We ran MACE-MPA-0 (machine-learned potential) on TiSiO4 in P2 and found that its mean atomic volume is 16.1 A^3/atom.

When NiAs-type CrSb is calculated with GGA-PBE, the mean atomic volume is 21.2 A^3/atom. Experimentally, it has a volume of 19.88 Å³/atom (diffraction).

We ran DFT-LDA on the barium strontium iridium oxide BaSrIrO4 in I4mm and found that its calculated energy gap is 0.00 eV.

When intermetallic Co3Ni2Ag in P-3m1 (lattice parameters set to Co3Ni2Cu values) is calculated with rev-vdW-DF2, the magnetic moment is 0.98 Bohr magnetons per atom.

When the scandium indium aluminum nitride ScInAlN3 in Imm2 (+2.4% uniaxial deformation along [001]) is calculated with GGA-PBEsol, the first-shell Sc bond distance (max.) is 2.335 Å and the average transverse strain is -0.542 %.

We ran r²SCAN on hexagonal Na3Sb ((0001)-plane biaxial strain: -1.5%) and found that its lowest q = 0 optical phonon frequency ν_opt (minus sign if imaginary) is 48.21 1/cm.

When Fe2PBr in R-3m (under 3 GPa) is calculated with GGA-PBEsol, the a is 3.390 Å, the unit cell dimension c is 16.98 Å, the crystallographic density Dx is 6.563 g/cm^3, the average distance from each atom to its closest neighbor is 2.305 Å, the shortest Br–X distance (X in the first shell) is 2.736 Å and the first-shell Br bond distance (max.) is 2.736 Å.

When the iridium cobalt silicide IrCoSi4 in R-3m is calculated with GGA-PBE, the mean atomic volume is 14.2 A^3/atom.

When the iridium cobalt silicide IrCo3Si4 in R3 (uniaxially strained by +2% along [0001], zero transverse strain) is calculated with GFN1-xTB (tight binding), the lowest q = 0 optical phonon frequency ν_opt (minus sign if imaginary) is 110.6 1/cm.

We ran r²SCAN on Sc5InN6 in P2/m (-1% uniaxial strain along [010]) and found that its harmonic average of the effective mass of holes over crystal directions is 0.442 m_0, its ΔE vs. the undeformed cell is 1.430 meV atom⁻¹ and its axial stress under uniaxial loading (tensile positive) is -3.983 GPa.

We ran PBEsol+D3(BJ) on intermetallic Na8InHg3Pb4 in P-6m2 ((0001)-plane biaxial strain: +1.5%) (remark: doubtful: it includes the strain energy of another functional's geometry) and found that its ΔE vs. the undeformed cell is 17.36 meV atom⁻¹.

When Cu4Zn4AsP3 in P-43m (+1.5% biaxial strain in the (001) plane) is calculated with DFT-LDA, the mean atomic volume is 14.6 A^3/atom.

We ran GGA-PBEsol on the rubidium mercury phosphide Rb4HgP2 in R-3m (lattice parameters set to K4HgP2 values) and found that its me* is 0.30 m_0.

When Ba4OBr6 in P63mc (uniaxially strained by -2.25% along [0001], zero transverse strain) is calculated with GGA-PBE, the ΔE vs. the undeformed cell is 2.096 meV atom⁻¹ and the axial stress under uniaxial loading (tensile positive) is -0.824 GPa.

When a two-dimensional crystal of molybdenum sulfide MoS2 is calculated with GGA-PBEsol, the ionization energy is 5.97 eV.

We ran DFT-LDA on RbAlSiO4 in P63 (remark: doubtful) and found that its harmonic average of the effective mass of holes over crystal directions is 1.827 m_0.

We ran PET-OMAD-S+D3(BJ) (machine-learned potential) on the gallium aluminum nitride GaAlN2 in P3m1 ((0001)-plane biaxial strain: +2%) and found that its ΔE vs. the undeformed cell is 11.33 meV atom⁻¹ and its avg. in-plane stress (+ = tension) is 8.250 GPa.

When Ta2O5 in Cmmm (-2% uniaxial strain along [010]) is calculated with DFT-LDA, the ΔE vs. the undeformed cell is 4.942 meV atom⁻¹ and the axial stress under uniaxial loading (tensile positive) is -5.947 GPa.

We ran GGA-PBEsol on the hafnium niobium molybdenum nitride HfNb2Mo3N6 in P3m1 (+3% uniaxial deformation along [1-100]) and found that its mean atomic volume is 10.5 A^3/atom.

When a sheet of BePS3 is calculated with GGA-PBE, the ionization energy is 6.00 eV.

We ran MACE-MPA-0 (machine-learned potential) on WC-type ZrS in P-6m2 and found that its mean atomic volume is 17.7 A^3/atom. In experiments on ZrS (P4/nmm), the volume is 19.88 Å³/atom (diffraction).

When L11 PtCu in R-3m ((0001)-plane biaxial strain: +0.5%) is calculated with r²SCAN, the a is 2.738 Å, the unit cell dimension c is 12.69 Å, the crystallographic density Dx is 15.64 g/cm^3, the average distance from each atom to its closest neighbor is 2.641 Å, the shortest Cu–X distance (X in the first shell) is 2.641 Å and the first-shell Cu bond distance (max.) is 2.738 Å. When unstrained PtCu (hongshiite, R-3m) is measured, the density is 15.63 g/cm³. When unstrained PtCu (L1_1 (rhombohedral, ordered), R-3m) is measured, a = 2.7, c = 12.9 Å.

When MgSiAs2 in I-42d (lattice parameters set to MgSiP2 values) is calculated with HSE06@PBE, the calculated energy gap is 1.42 eV. Measurements on unstrained MgSiAs2 (I-42d) find a band gap of 1.83 eV.

When AuSbS2 in R-3m is calculated with PET-OMat-S (machine-learned potential) (remark: without LO-TO splitting), the highest Γ-point phonon frequency is 218 1/cm.